DFT results

We ran r2SCAN+U on LiVPO4 (space group Pnma) and found that its calculated band gap is 3.21 eV. We ran r²SCAN on C15 CaPd2 and found that its density ρ is 7.45 g/cc, its energy relative to competing phases is -79 meV atom⁻¹, its cohesive energy (E_coh) is 4.14 eV per atom and its D(E_F) is 0.55 per eV per atom. We ran r²SCAN on ordered K0.5Li2.5Sb (space group R-3m) (remark: without LO-TO splitting) and found that its highest optical phonon frequency at Γ is 425 1/cm. When beta-InGaO3 is calculated with HSE06, the mean atomic volume is 12.3 A^3/atom. When InGaO3 (P63/mmc) is measured, the volume is 11.42 Å³/atom (diffraction). When PbBi12O20 sillenite is calculated with r2SCAN, averaged at 300 K, the ⟨m_h*⟩ is 1.31 m_e. When RbAg2HS2 (space group I4mm) is calculated with r²SCAN, the magnetic moment is 0.00 μ_B/atom. When CsPd5CdS2 (space group P4/mmm) (wavelength: 633, thickness: 10) is calculated with PBEsol, the chroma C* is 14, the solar absorption efficiency of a flat surface is 46 %, the light transmittance τ_v of a layer of thickness 10 nm under daylight illumination is 32 %, the width of the photon-energy interval showing hyperbolic behaviour is 0.00 eV and the reflectance contrast between polarisations at 633 nm is 24 points. When Li15Cu8Sn6 (space group R-3m) is calculated with r²SCAN, the photon-energy span of the optically clear window above the lowest-lying plasmon mode is 0.00 eV, the width of the photon-energy interval showing hyperbolic behaviour is 0.00 eV, the chroma C* is 46, the lightness L* is 79, the a* (+ red, − green) is 3 and the yellowness (b*) is 46. When AcCu2Al2 (space group I4/mmm) is calculated with r2SCAN, from the optical spectrum, the ħω_p (Drude) is 5.26 eV. When PbNbS2 (space group P-6m2) is calculated with r²SCAN, the formation energy per atom is -1.02 eV per atom. When double perovskite Ba2ZnMoO6 (temperature: 300, carriers: holes, doping: 19) is calculated with r2SCAN's bands with HSE06's correction to the gap (with spin-orbit coupling), the calculated band-gap energy (incl. SOC) is 3.73 eV. We ran r2SCAN+rVV10 on Sr2CuSbI2 (space group R3m) and found that its magnetic moment is 0.00 μ_B/atom. When beta-gallium(II) sulfide is calculated with r2SCAN+D4, the density ρ is 3.91 g/cc and the energy relative to competing phases is -92 meV atom⁻¹. Measurements on it find a density of 3.86 g/cm³ (298 K). When LiSrBi (space group Pnma) is calculated with r2SCAN+rVV10 (remark: without LO-TO splitting), the highest optical phonon frequency at Γ is 326 1/cm. We ran r²SCAN on Li2ZrS3 (space group P-1) (remark: without LO-TO splitting) and found that its highest optical phonon frequency at Γ is 404 1/cm. When Na4TiSe4 (space group Pnma) (gap: HSE06, wavelength: 589, thickness: 500) is calculated with r2SCAN with spin-orbit coupling, by independent particles and with the shift to HSE06's gap, at long wavelengths, the index of refraction n(λ → ∞) at the independent-particle level with spin-orbit effects is 2.18 and the static birefringence Δn (IPA, with SOC) is 0.037. When α-bismuth triborate (space group C2) is calculated with r²SCAN, the piezoelectric d coefficient for hydrostatic loading is 25.7 pC/N, the lowest principal piezoelectric d coefficient (E ∥ polar axis) is -17.4 pC/N, the max. piezoelectric shear coefficient d_shear is 48.3 pC/N and the largest squared coupling factor of the thickness-shear mode is 32.7 %. We ran vdW-DF3-opt2 on BiTeF (space group P3m1) and found that its density ρ is 7.92 g/cc and its energy relative to competing phases is 83 meV atom⁻¹. When CaSO4 (calcium sulfate) (space group I41/a) is calculated with r²SCAN, the formation energy per atom is -2.34 eV per atom. As measured, CaSO4 (Cmcm) has a formation enthalpy of -1432.7 kJ/mol (298 K). We ran r²SCAN on Yb2InGe2 (space group P4/mbm) and found that its formation energy per atom is -0.72 eV per atom. When Ba2TiSnO6 (space group Fm-3m) is calculated with r2SCANh, the magnetic moment is 0.00 μ_B/atom. When Ba2HfO4 (space group Pnma) is calculated with r²SCAN, the mean atomic volume is 21.4 A^3/atom. We ran phonons alone in PBEsol, at 300 K on KBi2 (space group Fd-3m) and found that its electron mean free path λ (300 K) is 5.5 nm. We ran r2SCAN+rVV10 on elpasolite Cs2NaYBr6 (space group Fm-3m) and found that its formation energy per atom is -2.11 eV per atom.